Simulation summary

According to HSE06@PBE, a 2D sheet of HfTe2I2 has a calculated energy band gap of 1.85 eV.
At the CHGNet 0.3.0 (machine-learned potential) level, corundum-type chromia (-3% biaxial strain in the (0001) plane) shows a volume per atom of 10.0 A^3/atom. As measured, unstrained Cr2O3 (R-3c) has a volume of 9.64 Å³/atom (diffraction).
According to r2SCAN+D3(BJ), MoReTe4 in Cm has a volume per atom of 25.7 A^3/atom.
At the HSE06 hybrid DFT level, ScInN2 in P3m1 shows a calculated lowest direct bandgap of 2.511 eV.
According to rev-vdW-DF2, GeF2 in Pnma has an E_f of -2.17 eV per atom. As measured, GeF2 (P212121) has a formation enthalpy of -157.35 kcal/mol, or -2.2745 eV/atom (298 K).
At the DFT (PBEsol) level, hexagonal LaAg3Si2 in P6/mmm, No. 191 shows a mean density of states in a window of roughly ±0.2 eV centred on EF of 0.435 states/eV per atom.
At the SevenNet-0+D3(BJ) (machine-learned potential) level, trigonal GeSi3O8 in P312, No. 149 (P312 order with 50% unlike pairs) shows a ΔE relative to the P3 configuration of 0.099 meV/atom.
According to DFT (PBEsol), trigonal Zn4SSe2Te in P3m1, No. 156 (remark: doubtful: the gap is so narrow that the bands may be inverted) has a hole effective mass (harmonic mean over directions) of 0.252 m_0.
At the HSE06@PBE level, a 2D sheet of Sn2PtS2Se4 (+1.6% biaxial strain in its plane) shows a calculated energy band gap of 1.82 eV.
According to r2SCAN meta-GGA, cubic indium germanate (In2Ge2O7) in Fd-3m, No. 227 (+2% biaxial strain in the (001) plane) (remark: doubtful) has a hole effective mass (harmonic mean over directions) of 1.743 m_0.
According to TPSS, zinc-blende aluminum nitride has a Poisson's ratio (Hill) of 0.249, a hardness (Vickers, empirical estimate) of 18.30 GPa, a longitudinal wave velocity of the polycrystalline aggregate of 10.60 km s⁻¹, a shear sound speed (polycrystalline) of 6.130 km s⁻¹ and a Debye temperature derived from elastic moduli of 923.6 K. Measurements on AlN (P63mc) find a Vickers hardness of 1225 kgf/mm² (approximate value), a transverse speed of sound of 6280 m/s (ceramic) and a Debye temperature of 1150 K (298 K). Measurements on AlN (hexagonal, P63mc) find a Poisson's ratio of 0.25 (ceramic). Measurements on AlN (wurtzite, P63mc) find a longitudinal speed of sound of 10127 m/s.
According to DFT (PBEsol), cubic WFe2Al in Fm-3m, No. 225 (on the lattice of NbFe2Al) has a mean density of states in a window of roughly ±0.2 eV centred on EF of 0.814 states/eV per atom, a ⟨vF⟩ of 1.863 10⁵ m/s, a spin polarization P close to the Fermi level of 88.36 % and a maximum local spin moment of 0.527 Bohr magnetons.
According to PET-MAD-S 1.6 (machine-learned potential), rhombohedral GeSb2S4 in R3m, No. 160 (remark: doubtful: it includes the strain energy of another functional's geometry) has an E_f of -0.20 eV per atom.
At the DFT-LDA level, tetragonal PbBi2SnO6 in P4/mmm, No. 123 shows a calculated energy band gap of 0.00 eV.
According to DFT (PBE), trigonal SnSi2CGe2 in P3m1, No. 156 has a mean density of states in a window of roughly ±0.2 eV centred on EF of 0.275 states/eV per atom.
At the vdW-DF-cx level, orthorhombic InAlAsSb in Pmm2, No. 25 shows a lowest ω_opt(Γ) (< 0 if imaginary) of 52.97 cm^-1.
At the DFT (PBEsol) level, cementite (Fe3C) in Pnma shows a mean density of states in a window of roughly ±0.4 eV centred on EF of 0.985 states/eV per atom, a spin polarization P close to the Fermi level of -3.12 % and a maximum local spin moment of 1.824 Bohr magnetons.
According to DFT-LDA, monoclinic GeSi2 in Cm, No. 8 (remark: doubtful) has a CBM effective mass of 0.28 m_0.
At the PET-OMAD-S+D3(BJ) (machine-learned potential) level, HfZrCl8 in P2 shows a lowest ω_opt(Γ) (< 0 if imaginary) of 43.39 cm^-1.
According to DFT (PBEsol), δ-TiH2 in Fm-3m has a volume per atom of 7.0 A^3/atom. When it is measured, the volume is 7.42 Å³/atom (diffraction).
According to Tersoff (force field), rhombohedral Ge9Si5 in R3m, No. 160 (+1.6% biaxial strain in the (0001) plane, other dimensions held) has an E(ε) − E(0) of 7.067 meV/atom and a half-trace of the in-plane stress tensor (compression negative) of 3.157 GPa.
According to DFT (PBEsol), delta2-molybdenum mononitride has a unit-cell parameter a of 2.829 Å, a c-axis lattice parameter of 5.651 Å, a density ρ of 9.322 g/cm^3 and a mean NN distance of 2.160 Å. Experiment gives MoN (hexagonal) a density of 9.18 g/cm³ (theoretical density).
According to DFT (PBE), hexagonal TaZr2C3 in P-6m2, No. 187 has a volume per atom of 14.6 A^3/atom.
According to DFT (PBE), rhombohedral IGZO (InGaZnO4) in R3m, No. 160 (remark: without LO-TO splitting) has a top zone-centre optical mode of 601 cm^-1.